In the lab, Hf (P63/mmc) shows a volume of 22.35 Å³/atom (diffraction). Calculations on hcp Hf (P63/mmc) with r²SCAN yield a volume of 22.4 Å³/atom. Calculations on In16ReTi47 (Cm, no. 8) with PBEsol yield a volume of 17.4 Å³/atom. With PBEsol, we obtain for NbZr3C4 (R-3m, no. 166) a volume of 12.2 Å³/atom. Calculations on AlZnNi3Ca (P-62m, no. 189) with r²SCAN yield a volume of 14.8 Å³/atom. With r²SCAN+rVV10, we obtain for Zn3HgS4 (Pmn21, no. 31) a volume of 20.7 Å³/atom. Calculations on BaGa2O4 (P21) with r²SCAN yield a volume of 15.8 Å³/atom. Experiment gives CsSmSiS4 (P212121) a volume of 27.34 Å³/atom (diffraction). Calculations on CsSmSiS4 (P212121) with r²SCAN+rVV10 yield a volume of 26.9 Å³/atom. With PBEsol, we obtain for Cu4KSb2 (R-3m, no. 166) a volume of 20.2 Å³/atom. Measurements on OsS2 (Pa-3) find a volume of 14.79 Å³/atom (diffraction). With r²SCAN+rVV10, we obtain for pyrite-type OsS2 (Pa-3, no. 205) a volume of 14.8 Å³/atom. With r²SCAN, we obtain for Zr7GeO16 (P1, no. 1) a volume of 11.6 Å³/atom. Calculations on SnRb2O3 (Cmcm, no. 63) with HSE06 yield a volume of 19.3 Å³/atom. Calculations on Al3Y6O2 (I4/mmm, no. 139) with r²SCAN+rVV10 yield a volume of 23.3 Å³/atom. With r²SCAN, we obtain for K2N2O5 (P1, no. 1) a volume of 16.6 Å³/atom. Calculations on NbKB2O6 (Pmn21, no. 31) with HSE06+D3 yield a volume of 13.2 Å³/atom. Calculations on Ca3SrO4 (R-3m, no. 166) with r²SCAN+rVV10 yield a volume of 14.4 Å³/atom. With r²SCANh, we obtain for TiCa16Ge15O48 (P-1, no. 2) a volume of 10.3 Å³/atom. Calculations on IrZrP (Pnma, no. 62) with r²SCAN yield a volume of 15.4 Å³/atom. Calculations on ScNaP2S6 (Fdd2, no. 43) with HSE06 yield a volume of 26.0 Å³/atom. With r²SCAN, we obtain for InPd3Tm2 (P-3m1, no. 164) a volume of 19.2 Å³/atom. With r²SCAN, we obtain for RaSi4O9 (P-6c2, no. 188) a volume of 12.5 Å³/atom. With r²SCAN, we obtain for NiNbGe (Pnma, no. 62) a volume of 14.1 Å³/atom. Measurements on Ga2Cs4Se5 (P-1) find a volume of 36.44 Å³/atom (diffraction). With r²SCAN+rVV10, we obtain for Ga2Cs4Se5 (P-1, no. 2) a volume of 35.4 Å³/atom. Calculations on La6CoIn2 (P-62m) with r²SCAN yield a volume of 31.2 Å³/atom. With r²SCAN+rVV10, we obtain for CaIn (Pm-3m) a volume of 27.8 Å³/atom.